First-principles data

Compound  Symmetry  Theory  Remark  K/μ  Longitudinal acoustic velocity [km/s]  Shear wave velocity [km/s]  Average elastic wave velocity v_m [km/s]  θ_D [K]  Lower limit of lattice thermal conductivity [W/(m K)]  experiment
TlCrS2  R3m, rhombohedral  r²SCAN  -  2.00  4.08  2.23  2.49  270  0.63  -
La3Sn4Bi  I4/mcm  r²SCAN  metallic, and in good metals electrons carry most of the heat  2.06  3.48  1.89  2.11  201  0.41  -
Ti2NiRu  P4/mmm, tetragonal  r²SCAN  metallic, and in good metals electrons carry most of the heat  2.37  6.32  3.29  3.68  455  1.2  -
Ba4Zn3  R-3m, rhombohedral  r²SCAN  metallic, and in good metals electrons carry most of the heat  1.67  2.63  1.52  1.69  148  0.27  -
Ag2BiSbTe4  P2/m, monoclinic  r²SCAN+rVV10  metallic, and in good metals electrons carry most of the heat  2.67  3.30  1.65  1.85  180  0.39  -
YNi4Ag  F-43m, cubic  r²SCAN  metallic, and in good metals electrons carry most of the heat  2.15  5.31  2.84  3.18  394  1.1  -
Ba2SnSb2  Immm  r²SCAN+rVV10  metallic, and in good metals electrons carry most of the heat  1.79  3.37  1.91  2.12  192  0.37  -
Ta2MnSi3  P63/mmc, hexagonal  r²SCAN  metallic, and in good metals electrons carry most of the heat  1.64  6.29  3.65  4.05  509  1.4  -
BaPtCuAl  R3m  r²SCAN  metallic, and in good metals electrons carry most of the heat  2.75  3.59  1.77  1.99  207  0.48  -
Mn3Cr(PO4)6  R3, rhombohedral  r²SCAN+U  -  1.38  6.76  4.10  4.53  592  1.6  -
Sc3MgGa2  P-3m1, trigonal  r²SCAN  metallic, and in good metals electrons carry most of the heat  1.84  5.46  3.06  3.41  376  0.88  -
CsLi2(SH)3  P21/m  r²SCAN  -  1.94  3.19  1.77  1.97  217  0.51  -
Ti3Ta2Nb3  Immm, orthorhombic  r²SCAN  metallic, and in good metals electrons carry most of the heat  6.75  4.14  1.46  1.66  189  0.58  -
NiSbS  Pmn21, orthorhombic  r²SCAN  metallic, and in good metals electrons carry most of the heat  2.01  4.90  2.68  2.99  339  0.83  NiSbS (P213): Debye temperature = 310 K (calorimetric, low-temperature heat capacity)
LaYMn2Si2C  Cm  r²SCAN  metallic, and in good metals electrons carry most of the heat  1.38  5.73  3.48  3.85  439  1.0  -
Ba2PN3  P-1, triclinic  r²SCAN  -  2.44  4.73  2.43  2.73  314  0.80  -
LiBeAs  P4/nmm  r²SCAN  -  1.51  5.54  3.28  3.64  445  1.1  -
Ta4Nb4Mo3  C2/m, monoclinic  r²SCAN  metallic, and in good metals electrons carry most of the heat  3.93  4.79  2.09  2.36  271  0.75  -
Ba2Ag2ZnO2Se2  Cmce, orthorhombic  r²SCAN  -  1.81  3.83  2.16  2.40  261  0.60  -
Ta14WIr  Cmmm, orthorhombic  r²SCAN  metallic, and in good metals electrons carry most of the heat  2.95  4.30  2.08  2.34  268  0.70  -
Mg2InVN4  Pmn21, orthorhombic  r²SCAN  -  2.28  7.20  3.79  4.23  539  1.5  -
MgPd6Pt  Fm-3m  r²SCAN  metallic, and in good metals electrons carry most of the heat  3.38  4.59  2.11  2.38  287  0.81  -
FeAl2  Pnma, orthorhombic  r²SCAN  metallic, and in good metals electrons carry most of the heat  1.46  6.89  4.12  4.56  574  1.5  -
CaGaIrO6  P-31c  r²SCAN  -  2.45  5.34  2.75  3.08  395  1.1  -